## RbAg2IrCl8 in P-1
HSE results
maximum magnitude of the atomic-sphere moment μ(Ir): 0.53 μB
maximum magnitude of the atomic-sphere moment μ(Cl): 0.23 μB
maximum magnitude of the atomic-sphere moment μ(Ag): 0.21 μB

## Rb2NaCrI6 in C2/m
HSE results
maximum magnitude of the atomic-sphere moment μ(Cr): 3.22 μB

## Ag(HF2)2F2 in C2/m
HSE results
maximum magnitude of the atomic-sphere moment μ(Ag): 0.46 μB

## PdN2F3 in C2/m
HSE results
maximum magnitude of the atomic-sphere moment μ(Pd): 0.57 μB

## Tl2VI4Cl2 in C2/m
HSE results
maximum magnitude of the atomic-sphere moment μ(V): 1.00 μB

## MgTi4Te8 in R-3m
HSE results
maximum magnitude of the atomic-sphere moment μ(Ti): 0.86 μB

## Sr5Ca3Mn7TiO24 in Cm
HSE results
maximum magnitude of the atomic-sphere moment μ(Mn): 2.56 μB

## Tl2UF7 in C2/c
HSE results
maximum magnitude of the atomic-sphere moment μ(U): 0.86 μB

## Ba12GaSi3S20 in Pm
HSE results
maximum magnitude of the atomic-sphere moment μ(S): 0.55 μB

## CsPtTeO6 in P312
HSE results
maximum magnitude of the atomic-sphere moment μ(Pt): 0.33 μB
maximum magnitude of the atomic-sphere moment μ(O): 0.21 μB

## ordered Cs0.5K0.5FeI4 in C2/m
HSE results
maximum magnitude of the atomic-sphere moment μ(Fe): 3.89 μB
maximum magnitude of the atomic-sphere moment μ(I): 0.12 μB

## FeBrCl2 in Imma
HSE results
maximum magnitude of the atomic-sphere moment μ(Fe): 3.96 μB
maximum magnitude of the atomic-sphere moment μ(Br): 0.22 μB
maximum magnitude of the atomic-sphere moment μ(Cl): 0.18 μB

## La8Cu3O16 in P1
HSE results
maximum magnitude of the atomic-sphere moment μ(Cu): 0.60 μB
maximum magnitude of the atomic-sphere moment μ(O): 0.10 μB

## Cs2LiCeF6 in Fm-3m
HSE results
maximum magnitude of the atomic-sphere moment μ(Ce): 0.93 μB

## Na2BaMnCl8 in P2/m
HSE results
maximum magnitude of the atomic-sphere moment μ(Mn): 3.19 μB

## BaLaCoO4 in Cm
HSE results
maximum magnitude of the atomic-sphere moment μ(Co): 2.08 μB

## Na2WF6 in P42/mnm
HSE results
maximum magnitude of the atomic-sphere moment μ(W): 0.93 μB

## TlFeI3 in Pnma
HSE results
maximum magnitude of the atomic-sphere moment μ(Fe): 3.63 μB

## NaLiIrCl6 in P-31c
HSE results
maximum magnitude of the atomic-sphere moment μ(Ir): 0.60 μB

## MnInF4 in P-1
HSE results
maximum magnitude of the atomic-sphere moment μ(Mn): 4.26 μB

## ordered Na1.5Li0.5MnO3 in C2/m
HSE results
maximum magnitude of the atomic-sphere moment μ(Mn): 2.69 μB

## TiVO4 in Pm
HSE results
maximum magnitude of the atomic-sphere moment μ(V): 0.75 μB

## BiCrNbO6 in Cmm2
HSE results
maximum magnitude of the atomic-sphere moment μ(Cr): 2.45 μB

## MgMnV4O12 in C2
HSE results
maximum magnitude of the atomic-sphere moment μ(Mn): 4.16 μB

## BaMnF4 in Cmc21
HSE results
maximum magnitude of the atomic-sphere moment μ(Mn): 4.22 μB
expt.: ordered moment = 4.8 μB (for Mn, neutron diffraction)

## AgWO4 in P2/c
HSE results
maximum magnitude of the atomic-sphere moment μ(Ag): 0.52 μB
maximum magnitude of the atomic-sphere moment μ(O): 0.10 μB

## Fr2IrCl6 in Fm-3m
HSE results
maximum magnitude of the atomic-sphere moment μ(Ir): 0.61 μB

## C2H14F4N2O2V in P-1
HSE results
maximum magnitude of the atomic-sphere moment μ(V): 0.73 μB
maximum magnitude of the atomic-sphere moment μ(O): 0.11 μB

## FeIrBr6 in P-31c
HSE results
maximum magnitude of the atomic-sphere moment μ(Fe): 4.05 μB

## FeSO3 in R-3
HSE results
maximum magnitude of the atomic-sphere moment μ(Fe): 3.49 μB

## NaGd2WO6 in C2/m
HSE results
maximum magnitude of the atomic-sphere moment μ(Gd): 6.87 μB
maximum magnitude of the atomic-sphere moment μ(W): 0.41 μB

## Na2Ni3O6 in P-1
HSE results
maximum magnitude of the atomic-sphere moment μ(Ni): 0.85 μB